We ran HSE06 on K₃YV₂O₈ (space group P3̄m1, no. 164) and found that its calculated max. energy gap near EF is 4.938 eV and its calculated electronic gap between occupied and empty levels is 4.938 eV.
When B₄PAs₂Sb (space group Cm, no. 8) is calculated with PBEsol, the calculated max. energy gap near EF is 0.683 eV and the calculated electronic gap between occupied and empty levels is 0.683 eV.
When Ni at the Ag position (NiAg) (site 2 of 2) in Ag₂GaBO₄ (space group I4̄, no. 82) (doped with 25% nickel) is calculated with HSE06 (remark: doubtful), the calculated max. energy gap near EF is 1.002 eV.
When S at the Se position (SSe) in Cs₂CaSe₂ (space group C2/c, no. 15) (substituted fraction x = 1/12) is calculated with HISS, the calculated max. energy gap near EF is 3.429 eV and the calculated electronic gap between occupied and empty levels is 3.429 eV.
When beta-BiNbO₄ is calculated with HSE06, the calculated max. energy gap near EF is 3.958 eV and the calculated electronic gap between occupied and empty levels is 3.958 eV. As measured, BiNbO4 (P-1) has an optical gap of 3.36 eV (at an unstated temperature, by diffuse reflectance, on a polycrystal).
We ran LDA on neutral interstitial Ba (Baᵢ) in BaCrSeO₆ (space group C2, no. 5) (supercell of 27 atoms) (remark: doubtful) and found that its calculated max. energy gap near EF is 0.492 eV.
When Ta at the vanadium position (Ta_V) in Mg₃V₂O₈ (space group Cmce, no. 64) (substituted fraction x = 1/4) is calculated with HISS, the calculated max. energy gap near EF is 5.904 eV and the calculated electronic gap between occupied and empty levels is 5.904 eV. Measurements on undoped Mg3V2O8 (Cmce) find an optical gap of 3.85 eV (fundamental absorption boundary, optical absorption).
When Bi at the Ba position (BiBa) in Ruddlesden-Popper Ba₂ZrO₄ (substituted fraction x = 1/10) is calculated with r²SCANh, the calculated max. energy gap near EF is 2.008 eV, the calculated electronic gap between occupied and empty levels is 1.656 eV, the total magnetization of the cell is 1 μB and the maximum site-projected spin moment is 0.165 μB.
We ran HSE12s on 6H-SiC (space group P63mc) and found that its calculated max. energy gap near EF is 2.941 eV and its calculated electronic gap between occupied and empty levels is 2.941 eV. As measured, SiC (P63mc) has a band gap of 3.0 eV (6H, 300 K).
When Bi substituting for S (site 1 of 2) in SnHgS2 (space group P3m1) (1 in 18) is calculated with r²SCANh, the calculated max. energy gap near EF is 0.716 eV and the maximum site-projected spin moment is 0.142 μB.
We ran HLE16 on orthorhombic BeSiN2 (space group Pna21) and found that its calculated max. energy gap near EF is 6.320 eV and its calculated electronic gap between occupied and empty levels is 6.320 eV.
We ran HSE06+D3(BJ) on Ca at the Sn position (CaSn) (site 2 of 2) in SnS₂ (space group R3̄m, no. 166) (substituted fraction x = 1/12) (remark: doubtful: the cell, or its vacuum, may be too small for this result) and found that its calculated max. energy gap near EF is 0.851 eV, its calculated electronic gap between occupied and empty levels is 0.810 eV and its maximum site-projected spin moment is 0.390 μB. As measured, undoped SnS2 (hexagonal, P-3m1) has a band gap of 2.3 eV.